DFT results

DFT-HSE06 run on Ti6NiAl (No. 200), +1% (001) biaxial strain, out-of-plane dimension fixed finished: electronic DOS in a window of about ±0.2 eV centered on the Fermi energy = 0.760 states/eV per atom, E(ε) − E(0) = 2.821 meV/atom, mean in-plane normal stress in the tension-positive convention = 2.832 GPa
OFR2 run on L10 CoPt (P4/mmm), +1.5% biaxial strain in the (001) plane finished: electronic DOS in a window of about ±0.2 eV centered on the Fermi energy = 0.978 states/eV per atom, avg. Fermi velocity v_F = 3.958 10⁵ m/s, spin polarization ratio near the Fermi energy = -60.02 %, max. atomic spin moment m_s = 1.956 Bohr magnetons, E(ε) − E(0) = 6.635 meV/atom, mean in-plane normal stress in the tension-positive convention = 5.432 GPa; vs experimental value: CoPt (P4/mmm): ordered moment 1.7 μB (for Co, on a powder)
SCAN run on Mg4CuGa (No. 97), under 8 GPa finished: electronic DOS in a window of about ±0.2 eV centered on the Fermi energy = 0.333 states/eV per atom
rMS-RPBEl run on Ti3AuIn2 (No. 123) finished: electronic DOS in a window of about ±0.2 eV centered on the Fermi energy = 0.870 states/eV per atom
SCAN+rVV10 run on RuAl2 (Fm-3m), on the lattice of PtAl2 finished: electronic DOS in a window of about ±0.2 eV centered on the Fermi energy = 0.397 states/eV per atom, avg. Fermi velocity v_F = 7.891 10⁵ m/s
DFT-PBEsol run on Mg2Ga2Sn3 (No. 2) finished: electronic DOS in a window of about ±0.2 eV centered on the Fermi energy = 0.417 states/eV per atom
DFT-r2SCAN run on GdRhGa (Cmcm) finished: electronic DOS in a window of about ±0.2 eV centered on the Fermi energy = 0.451 states/eV per atom, spin polarization ratio near the Fermi energy = 9.69 %, max. atomic spin moment m_s = 6.900 Bohr magnetons
HSE06+D3(BJ) run on Sn2ZrSeTe5 (No. 156) finished: electronic DOS in a window of about ±0.2 eV centered on the Fermi energy = 0.132 states/eV per atom
OFR2 run on 2H-tantalum(IV) selenide (No. 194), uniaxial strain ∥ [11-20]: -1% finished: electronic DOS in a window of about ±0.2 eV centered on the Fermi energy = 0.814 states/eV per atom
DFT-HSE06 run on CeFeGe2 (Cmcm) (remark: doubtful: the average over energy may be far from the value at the Fermi level itself, and can even change the other way) finished: electronic DOS in a window of about ±0.2 eV centered on the Fermi energy = 0.645 states/eV per atom
DFT-PBEsol run on CaNiN (calcium nickel nitride) (No. 123) finished: electronic DOS in a window of about ±0.2 eV centered on the Fermi energy = 0.494 states/eV per atom, avg. Fermi velocity v_F = 4.578 10⁵ m/s
GFN1-xTB (tight binding) run on B4P2NSb (No. 156) finished: electronic DOS in a window of about ±0.2 eV centered on the Fermi energy = 0.114 states/eV per atom
SOGGA11 run on Ta4Mo3 (No. 12), -0.5% isotropic strain within the (001) plane finished: electronic DOS in a window of about ±0.2 eV centered on the Fermi energy = 0.684 states/eV per atom, E(ε) − E(0) = 1.103 meV/atom, mean in-plane normal stress in the tension-positive convention = -1.751 GPa
DFT-PBEsol run on BaFe3O4 (No. 65) finished: electronic DOS in a window of about ±0.2 eV centered on the Fermi energy = 0.537 states/eV per atom, spin polarization ratio near the Fermi energy = -80.64 %, max. atomic spin moment m_s = 2.987 Bohr magnetons
BEEF-vdW run on Ti2Fe2Rh2SiAl (No. 115), in the unit cell of Ti2Fe2Rh2GaAl finished: electronic DOS in a window of about ±0.2 eV centered on the Fermi energy = 0.488 states/eV per atom, spin polarization ratio near the Fermi energy = 93.17 %, max. atomic spin moment m_s = 0.627 Bohr magnetons
DFT-PBEsol run on Ca4N4ClF (No. 5) finished: electronic DOS in a window of about ±0.2 eV centered on the Fermi energy = 0.339 states/eV per atom
rev-vdW-DF2 run on YRu2Hg3 (P6/mmm), on the lattice of YRu2Zn3 finished: electronic DOS in a window of about ±0.2 eV centered on the Fermi energy = 1.079 states/eV per atom, spin polarization ratio near the Fermi energy = 3.08 %, max. atomic spin moment m_s = 0.305 Bohr magnetons
optPBE-vdW run on Ta5NbSi4 (No. 83) finished: electronic DOS in a window of about ±0.2 eV centered on the Fermi energy = 0.603 states/eV per atom
r2SCAN+D3(BJ) run on Sn3Se5Te (Cm) finished: electronic DOS in a window of about ±0.2 eV centered on the Fermi energy = 0.448 states/eV per atom
DFT-HSE06 run on rutile NbO2 (P42/mnm) finished: electronic DOS in a window of about ±0.2 eV centered on the Fermi energy = 0.316 states/eV per atom, modulus of rigidity (Hill average) = 119.1 GPa, Young's modulus (Voigt–Reuss–Hill average) = 311.5 GPa, relative energy E_rel (reference: I41/a structure) = 76.69 meV/atom, Poisson's ratio (Hill) = 0.308, v_L (polycrystal) = 8.485 km/s; vs experimental value: NbO2 (tetragonal, I41/a): shear modulus 97.19 GPa (296 K, Hill average from single-crystal constants, ultrasonic pulse), Poisson's ratio 0.319 (296 K, Hill average from single-crystal constants, ultrasonic pulse), longitudinal speed of sound 7.832 km/s (296 K, Hill average from single-crystal constants, ultrasonic pulse)
DFT (LDA) run on Ca2Pd3Ga (No. 166) finished: electronic DOS in a window of about ±0.2 eV centered on the Fermi energy = 0.388 states/eV per atom
DFT-r2SCAN run on V3Fe4 (No. 139), +1% isotropic strain within the (001) plane (remark: doubtful) finished: electronic DOS in a window of about ±0.2 eV centered on the Fermi energy = 0.458 states/eV per atom, spin polarization ratio near the Fermi energy = -4.61 %, max. atomic spin moment m_s = 2.440 Bohr magnetons
r2SCAN+SOC run on Ba4Sn (No. 87) finished: electronic DOS in a window of about ±0.2 eV centered on the Fermi energy = 0.899 states/eV per atom
rMS-RPBEl run on Fe4SnC2Se (P-6m2), on the lattice of V4SnC2Se finished: electronic DOS in a window of about ±0.2 eV centered on the Fermi energy = 0.721 states/eV per atom, spin polarization ratio near the Fermi energy = -36.97 %, max. atomic spin moment m_s = 2.484 Bohr magnetons
rev-vdW-DF2 run on Hf3S4SeTe (No. 156), -0.8% isotropic strain within the (0001) plane finished: electronic DOS in a window of about ±0.2 eV centered on the Fermi energy = 0.225 states/eV per atom, E(ε) − E(0) = 1.538 meV/atom, mean in-plane normal stress in the tension-positive convention = -1.233 GPa
MVS run on ThPb (No. 221) finished: electronic DOS in a window of about ±0.2 eV centered on the Fermi energy = 1.667 states/eV per atom
v2-sregTM run on Ca2AuCu4As3 (P-4m2) finished: electronic DOS in a window of about ±0.2 eV centered on the Fermi energy = 0.312 states/eV per atom
DFT-r2SCAN run on BaCu2O3 (No. 65), +1% isotropic strain within the (001) plane finished: electronic DOS in a window of about ±0.2 eV centered on the Fermi energy = 0.300 states/eV per atom, E(ε) − E(0) = 2.673 meV/atom, mean in-plane normal stress in the tension-positive convention = 3.094 GPa
AM05 run on SrPdSb3 (No. 107) finished: electronic DOS in a window of about ±0.2 eV centered on the Fermi energy = 0.406 states/eV per atom
DFT-PBEsol run on CuAg3Au3In3 (No. 156), in the unit cell of CuNi3Au3In3 finished: electronic DOS in a window of about ±0.2 eV centered on the Fermi energy = 0.317 states/eV per atom
WC run on Mg2Au3Ag4 (C2/m) finished: electronic DOS in a window of about ±0.2 eV centered on the Fermi energy = 0.243 states/eV per atom
DFT-PBEsol run on V8CrRe (No. 12) finished: electronic DOS in a window of about ±0.2 eV centered on the Fermi energy = 1.248 states/eV per atom, modulus of rigidity (Hill average) = 53.57 GPa, Young's modulus (Voigt–Reuss–Hill average) = 148.9 GPa, Poisson's ratio (Hill) = 0.390, v_L (polycrystal) = 5.962 km/s, transverse elastic wave velocity in the polycrystal = 2.534 km/s